DFT results

GaAlBN3 (P3m1, no. 156), 3 GPa / DFT-PBE / volume: 9.4 Å³ per atom
nitinol (P4/nmm, no. 129) / DFT-PBE / volume: 13.7 Å³ per atom [lab value: TiNi (P21/m): volume = 13.70 Å³/atom (diffraction)]
Ta5C2N3 (R-3m, no. 166) / PET-OMat-S (machine-learned potential) / volume: 11.0 Å³ per atom
BeCd3S2Se2 (P3m1, no. 156) / PET-OMAD-S (machine-learned potential) / volume: 23.6 Å³ per atom
Cd3BiPAs2 (P-6m2, no. 187) / PET-OMat-S (machine-learned potential) / volume: 31.3 Å³ per atom
Ag3CuCl2Br2 (R-3m, no. 166), 2 GPa / PET-OMAD-S (machine-learned potential) / volume: 19.6 Å³ per atom
Ni3Ag3Sn2 (Pm, no. 6), biaxially strained by +2% in the (001) plane / PET-OMat-S (machine-learned potential) / volume: 16.5 Å³ per atom
IrRh2Al3 (C2/m), -3.6% biaxial strain in the (001) plane / PET-OMat-S (machine-learned potential) / volume: 13.0 Å³ per atom
PtVGeSi (Pm, no. 6) / PET-OMat-S (machine-learned potential) / volume: 15.3 Å³ per atom
KGdSiS4 (P21/m) / PBE+U / volume: 25.6 Å³ per atom
WNbO4 (Cmmm), +1.5% biaxial strain in the (001) plane / PET-MAD-S 1.6 (machine-learned potential) / volume: 11.6 Å³ per atom
IrNi7Ge2Si6 (Pm) / DFT-PBE / volume: 12.9 Å³ per atom